Computed values

Calculations on an ultrathin sheet of TiPt₂S₂Se₄ [Cm] (1 layer) with r2SCAN+D3(BJ) yield an energy of cleavage of 0.41 J m⁻².

Calculations on Pb₂SeTe(110) [Pmc2₁] (9.5 Å film) with PBE yield a VBM depth below vacuum of 4.45 eV.

With r2SCAN+SOC, we obtain for Hf substituting for Ti in Ti2AuCuSi4 [P-4m2] (1 in 8) (remark: doubtful: it includes the strain energy of another functional's geometry) a substitution energy of -0.05 eV.

With PBEsol, we obtain for a (111)-oriented film of NbIr₃ (about 9 Å thick) a work function φ of 5.32 eV.

With LDA, we obtain for a Ti dopant on a Zr site in rock-salt zirconium nitride (1 in 16) (remark: doubtful: it includes the strain energy of another functional's geometry) a substitution energy of 0.45 eV.

With LDA, we obtain for a Si dopant on an In site (site 2 of 2) in InGaB₂P₂Sb₂ [P3m1] (16.7% Si) a unit-cell edge length a of 3.761 Å, a c-axis length of 25.59 Å, a mean distance between the dopant and its 3 nearest neighbours of 2.232 Å and a volume change per atom of -0.962 %.

With PBEsol, we obtain for a neutral Si vacancy (next to 2 Ni, 2 Si and 5 Ti) in Ti3NiSi4 [Pm] (32-atom cell) (remark: doubtful: the average over energy may be far from the value at the Fermi level itself, and can even change the other way) a D(E) averaged from about 0.4 eV below to about 0.4 eV above E_F of 0.573 states/eV per atom.

Calculations on Zr₂Pt₂GeSi [R3m] with PBE yield a directional harmonic mean hole mass ⟨1/m_h*⟩⁻¹ of 0.427 m₀.

With PBE, we obtain for Ti₂Si₃Ge [C2] a smallest interatomic separation of 2.557 Å.

With PBE+rVV10L, we obtain for a neutral Sn vacancy in SnReS4 [P-6m2] (24-atom cell, from the pure elements) (remark: doubtful: it includes the strain energy of another functional's geometry) a formation energy E_f of 2.77 eV.

Calculations on Ga substituting for Sn in Ti6BSn2 [P-62m] (1 in 6) with PBE yield a substitution energy of 0.08 eV.

With PET-MAD-S 1.6 (machine-learned potential), we obtain for an ultrathin sheet of HfSnSe₄ a max. Γ phonon freq. (computed cell) of 243.1 cm^-1.

With PBEsol, we obtain for a Te dopant on a Se site in Rh₃Pb₂Se₂ [R-3m] (1 in 8) a D(E) averaged from about 0.4 eV below to about 0.4 eV above E_F of 0.496 states/eV per atom.

Experimentally, HfGeO4 (I41/a) has a volume of 10.34 Å³/atom (diffraction). Calculations on hafnium germanate (HfGeO₄) [Cmmm] with PET-OMat-S (machine-learned potential) yield a mean atomic volume of 11.3 Å³ per atom.

With r2SCAN, we obtain for PdNiSi(11-20) [P3m1] (7.9 Å film) a D(E) averaged from about 0.2 eV below to about 0.2 eV above E_F of 0.555 states/eV per atom.

With LDA, we obtain for KYC₄(010) [C2/m] (7.7 Å film) (remark: doubtful: it includes the strain energy of another functional's geometry) an E_surf of 0.73 J m⁻².